Calculated properties

## orthorhombic As1 Fe1 Ti1 [Pnma, orthorhombic], no spin
DFT-r2SCAN results
formation energy: -0.57 eV per atom

## NpPd3Be2 [P6/mmm]
DFT-PBE results
magnetic moment: 0.72 μB per atom

## monoclinic VPO<sub>4</sub>·2H<sub>2</sub>O [P2<sub>1</sub>/c, monoclinic]
r2SCAN+U+rVV10 results
formation energy: -1.84 eV per atom

## monoclinic Co1 Cu1 Ni5 [Cm, monoclinic]
DFT-r2SCAN results
magnetic moment: 0.77 μB per atom

## orthorhombic Mn4 S1 Te3 [Cmcm, orthorhombic]
r2SCAN+rVV10 results
density: 5.92 g/cm³
cohesive energy: 3.70 eV/atom

## orthorhombic Ba2 Ge1 Sb1 Zn1 [Pbcm, orthorhombic]
r2SCAN+rVV10 results
formation energy: -0.77 eV per atom

## NaCuTiS3 [Pnma]
DFT-r2SCAN results
density: 3.29 g/cm³
energy above competing phases: -17 meV/atom
cohesive energy: 4.33 eV/atom

## NaCuMnS2 [Fdd2]
DFT-r2SCAN results
largest atomic moment: 4.02 μB
magnetisation: 0.00 T
lead of parallel spins over the best other order: -127.3 meV per magnetic atom

## tetragonal Br2 F4 Li1 Os1 [I4/m, tetragonal]
DFT-r2SCAN results
magnetic moment: 0.00 μB per atom

## hexagonal Cr1 N4 Si2 [P6<sub>3</sub>/mmc, hexagonal]
DFT-HSE06 results
computed band gap: 0.59 eV

## tetragonal B4 H16 Pa1 [I-42m, tetragonal]
r2SCAN+rVV10 results
volume: 6.9 Å³ per atom

## WSiB [Pnma]
DFT-r2SCAN results
volume: 11.9 Å³ per atom

## tetragonal ferric oxide [P4<sub>2</sub>/m, tetragonal], transition: Néel
r2SCAN+U fit to orders results
Curie-Weiss temperature by the fit to orders: -1521 K
magnon bandwidth by the fit to orders: 122 meV
magnon speed by the fit to orders: 37.5 km/s
experiment: Fe2O3 (α, R-3c): Curie-Weiss temperature = -2940 K (from susceptibility well above the Néel temperature)

## tetragonal Ge2 O7 Sr3 [I4/mmm, tetragonal]
DFT-PBE results
density: 5.72 g/cm³
energy above competing phases: 115 meV/atom
cohesive energy: 5.15 eV/atom

## Li2HfWO6 [R3]
DFT-HSE06 results
computed least direct gap: 4.74 eV

## monoclinic P4 Ru1 Si4 [P2<sub>1</sub>, monoclinic]
DFT-r2SCAN results
magnetic moment: 0.00 μB per atom

## hexagonal Cl1 O2 Pa1 [P6<sub>3</sub>/mmc, hexagonal]
an optimally tuned hybrid with spin-orbit coupling results
computed band gap: 5.44 eV

## tetragonal Cl1 In1 O3 Ra2 [P4/nmm, tetragonal]
DFT-HSE06 results
computed band gap: 2.96 eV

## monoclinic Co1 Mn1 O4 Zn2 [Pc, monoclinic]
r2SCAN+U+rVV10 results
formation energy: -1.62 eV per atom

## orthorhombic B3 Cl1 O4 [Fdd2, orthorhombic]
DFT-PBE results
magnetic moment: 0.00 μB per atom

## orthorhombic Cl3 Cr1 K1 [Pbam, orthorhombic]
r2SCAN+U results
density: 2.66 g/cm³

## HgZn2Cl6 [C2/m]
r2SCAN+rVV10 results
volume: 22.9 Å³ per atom

## monoclinic HZO [P2<sub>1</sub>, monoclinic]
DFT-HSE06 results
computed band gap: 5.34 eV

## simple cubic antimony
DFT-PBE results
magnetic moment: 0.00 μB per atom

## Ca2(OH)4·3H2O [C2]
r2SCAN+D3 results
volume: 9.0 Å³ per atom

## monoclinic potassium yttrium sulfate [C2, monoclinic]
DFT-r2SCAN results
magnetic moment: 0.00 μB per atom

## tetragonal Ge3 La1 Ru4 W1 [P4/mmm, tetragonal]
DFT-r2SCAN results
shear modulus: 91 GPa
Young's modulus: 232 GPa

## orthorhombic Cs1 Hg2 Na1 S3 [Pmm2, orthorhombic]
r2SCAN+rVV10 results
computed band gap: 0.99 eV

## monoclinic Cs2 I4 Mg1 [P2<sub>1</sub>/m, monoclinic]
r2SCAN+rVV10 results
density: 4.03 g/cm³
energy above competing phases: 9 meV/atom
cohesive energy: 2.87 eV/atom

## hexagonal Be2 Sc3 Si4 [P-62m, hexagonal]
DFT-r2SCAN results
formation energy: -0.62 eV per atom

## CsCl-type TiFe
the RPA on formation and cohesion (on PBE's orbitals) results
formation energy by the RPA: -0.36 eV per atom
cohesive energy by the RPA: 4.63 eV per atom
experiment: formation enthalpy = -45 kJ/mol (298 K, solution calorimetry in liquid Al)

## 2H-tungsten diselenide
r2SCAN+D4 results
formation energy: -0.62 eV per atom
experiment: formation enthalpy = -190 kJ/mol (at 298 K)